r²SCAN gives calcium metavanadate (C2/m, #12) a volume of 14 Å³ per atom. r²SCAN predicts that TiCuHg₂ (I4̄m2, #119) has a volume of 17 Å³ per atom. r²SCAN gives La₂Ir₃Pt (R3̄m, #166) a volume of 19 Å³ per atom. optB86b-vdW gives La2RuI2 (R3m) a volume of 34 Å³ per atom. Measurements on Zr3N4 (I-43d) find a volume of 10.94 Å³/atom (diffraction). r²SCAN gives trizirconium tetranitride (P6₃/m, #176) a volume of 15 Å³ per atom. As measured, Rb2SbCl6 (Fm-3m) has a volume of 28.96 Å³/atom (293 K, diffraction). HSE06 gives Rb₂SbCl₆ (P4/mmm, #123) a volume of 32 Å³ per atom. As measured, Nb2O5 (C2/m) has a volume of 14.64 Å³/atom (diffraction). r²SCAN gives R-diniobium pentoxide a volume of 14 Å³ per atom. PBE gives CuSb2Se4 (P3m1) a volume of 27 Å³ per atom. r²SCAN predicts that BaCa₂Sb₂ (Pnma, #62) has a volume of 36 Å³ per atom. Experiment gives Y2O3 (Ia-3) a volume of 14.90 Å³/atom (295 K, diffraction). r²SCAN predicts that yttrium sesquioxide (R3̄c, #167) has a volume of 15 Å³ per atom. r2SCAN+rVV10 predicts that TlPb₂Cl₇ (C2/m, #12) has a volume of 27 Å³ per atom. r²SCAN gives NaLiMoO₄ (P31c, #159) a volume of 14 Å³ per atom. r²SCAN gives Tb₂MgNi₂ (P4/mbm, #127) a volume of 20 Å³ per atom. r²SCAN predicts that NaLiBa2H6 (Fm-3m) has a volume of 14 Å³ per atom. r2SCAN+rVV10 gives ThNTe (I4/mmm, #139) a volume of 25 Å³ per atom. r²SCAN predicts that Nb₄ZnGe₃ (I4/mcm, #140) has a volume of 16 Å³ per atom.